Calculated properties

Compound & Space group & System & Method & Remark & Result & expt. \\
\hline
Ca$_{2}$LaO$_{3}$ & P-3m1 & - & DFT (PBEsol) & - & C$_{33}$ 217.8 GPa; C$_{44}$ 81.43 GPa; Poisson's ratio (Hill) 0.243; isotropic aggregate V$_{P}$ 6.551 km s⁻¹; transverse sound velocity v$_{t}$ of the polycrystalline aggregate 3.815 km s⁻¹; elastic Debye temperature θ$_{D}$ 516.3 K & - \\
TaRu$_{5}$Al$_{4}$ & P4/mmm & - & r2SCAN meta-GGA & - & DOS near E$_{F}$ (about ±0.2 eV) 0.564 states/eV per atom & - \\
La$_{3}$SnO & Pm-3m & biaxially strained by +0.8% in the (001) plane & AM05 & - & DOS near E$_{F}$ (about ±0.2 eV) 0.971 states/eV per atom; E(ε) − E(0) 1.401 meV/atom; mean biaxial stress (tension positive) 1.204 GPa & - \\
wurtzite mercuric telluride & - & - & SCAN+rVV10 & - & volume 33.8 A^3/atom & HgTe (F-43m): volume 33.50 Å³/atom (diffraction) \\
Hf$_{3}$S$_{4}$Se$_{2}$ & Cm & - & PET-OMAD-S+D3(BJ) (machine-learned potential) & - & bulk modulus B 45 GPa & - \\
Ga$_{2}$AlBP$_{4}$ & Amm2 & [010] axis strained uniaxially by -1.5% & r2SCAN meta-GGA & - & volume 17.9 A^3/atom & - \\
CsNa$_{4}$CuO$_{2}$Se & P4/mmm & - & DFT-LDA & - & effective mass of electrons 0.70 m₀ & - \\
Be$_{3}$MgS$_{3}$Se & P3m1 & - & SevenNet-0+D3(BJ) (machine-learned potential) & - & C$_{44}$ 23.73 GPa; Poisson's ratio (Hill) 0.311; isotropic aggregate V$_{P}$ 6.410 km s⁻¹; transverse sound velocity v$_{t}$ of the polycrystalline aggregate 3.357 km s⁻¹; elastic Debye temperature θ$_{D}$ 439.5 K & - \\
CaAg2Ge2 & I4/mmm & -2% uniaxial strain along [110] & PET-MAD-S 1.6 (machine-learned potential) & - & E(ε) − E(0) 1.678 meV/atom; uniaxial stress (tension positive) -1.357 GPa & - \\
PdAl$_{2}$ & Fm-3m & biaxially strained by +3.6% in the (001) plane & optB88-vdW & without LO-TO splitting & maximum zone-center phonon frequency (no LO-TO splitting) 297 cm^-1 & - \\
K$_{2}$CaI$_{3}$Br & Cm & - & r2SCAN meta-GGA & - & harmonic mean of the directional hole effective masses 1.376 m₀; highest Γ-point phonon frequency of the simulation cell 187.2 cm^-1; energy relative to the composition-weighted average of K$_{2}$CaBr$_{4}$ and K$_{2}$CaI$_{4}$ in their C2/m forms -0.740 meV/atom & - \\
BeZnSeTe & P3m1 & pressurized to 1.5 GPa & mTASK & - & calculated minimum vertical band gap 2.825 eV & - \\
Be3MgSeTe3 & R3m & - & DFT (PBEsol) & - & volume 23.1 A^3/atom & - \\
ordered Cs$_{0.4}$Li$_{0.6}$I & C2/m & pressurized to 6 GPa & r2SCAN meta-GGA & without LO-TO splitting & maximum zone-center phonon frequency (no LO-TO splitting) 401 cm^-1 & - \\
CuSiAsSe & R3m & - & DFT (PBEsol) & - & bulk modulus B 79 GPa & - \\
PbCl$_{4}$ (plumbic chloride) & I-42m & pressurized to 1.5 GPa & r2SCAN+D3(BJ) & - & volume 27.4 A^3/atom & PbCl4 (C2/c) at ambient pressure: volume 30.40 Å³/atom (150 K, diffraction) \\
Be$_{2}$Zn$_{2}$TeSe$_{3}$ & Pm & biaxially strained by -2% in the (100) plane & DFT (PBEsol) & - & E(ε) − E(0) 7.794 meV/atom; mean biaxial stress (tension positive) -3.092 GPa & - \\
GeSi$_{5}$C$_{6}$ & P-4m2 & - & r2SCAN meta-GGA & - & volume 10.6 A^3/atom & - \\
orthorhombic platinum monogermanide & - & - & vdW-DF2 & - & volume 19.2 A^3/atom & volume 16.08 Å³/atom (diffraction) \\
CrTiCoSi & F-43m & on the lattice of CrMnCoSi & r2SCAN-L & - & net magnetization 0.25 Bohr magnetons per atom & - \\
B3 beryllium telluride & - & [110] axis strained uniaxially by -0.75% & TASK & - & calculated minimum vertical band gap 4.659 eV & unstrained BeTe (F-43m): smallest direct gap 4.1 eV (298 K) \\
ScNi$_{5}$ & F-43m & biaxially strained by +1.6% in the (111) plane & DFT-LDA & - & DOS near E$_{F}$ (about ±0.2 eV) 1.395 states/eV per atom; E(ε) − E(0) 6.320 meV/atom; mean biaxial stress (tension positive) 5.322 GPa & - \\
In$_{3}$Al$_{2}$PSb$_{4}$ & R3m & biaxially strained by +1% in the (0001) plane & DFT (PBEsol) & - & volume 30.9 A^3/atom & - \\
SnGe$_{6}$C & Pm & - & GFN1-xTB (tight binding) & - & DOS near E$_{F}$ (about ±0.4 eV) 0.148 states/eV per atom; highest Γ-point phonon frequency of the simulation cell 489.2 cm^-1 & - \\
InSbS$_{3}$ & C2/m & - & r2SCAN+D3(BJ) & - & shortest bond length from In to its first coordination sphere 2.539 Å; maximum first-shell bond length around indium 2.632 Å & - \\
Cu$_{3}$TaS$_{3}$Te & R3m & +3.38% shear deformation between [0001] and [1-100] & DFT (PBEsol) & - & lowest optical phonon frequency at Γ (imaginary shown as negative) 79.13 cm^-1 & - \\
Ba2AlNbO6 & Fm-3m & +1% uniaxial strain along [111] & M06-SX & - & calculated VBM–CBM gap 5.03 eV & - \\
BaSrMg$_{2}$Si$_{2}$ & P4mm & - & optB86b-vdW & - & DOS near E$_{F}$ (about ±0.4 eV) 0.156 states/eV per atom & - \\
Ga$_{2}$AlBN$_{4}$ & P-42m & biaxially strained by +1.5% in the (001) plane & DD-r2SCANH & - & calculated VBM–CBM gap 4.66 eV & - \\
orthorhombic GeS & Pnma & +3% shear strain between [010] and [100] & optB88-vdW & - & E(ε) − E(0) 1.038 meV/atom; shear stress component 0.500 GPa & - \\
ZnSnPAs & R3m & - & DFT (PBEsol) & - & bulk modulus B 62 GPa & - \\
LiNi & R-3m & - & PBEsol+DMFT & - & highest long-lived on-site d-electron moment in the paramagnetic (PM) phase 0.241 μB; instantaneous d-shell moment (maximum over sites) 0.967 μB; quasiparticle mass renormalisation 2.115 & - \\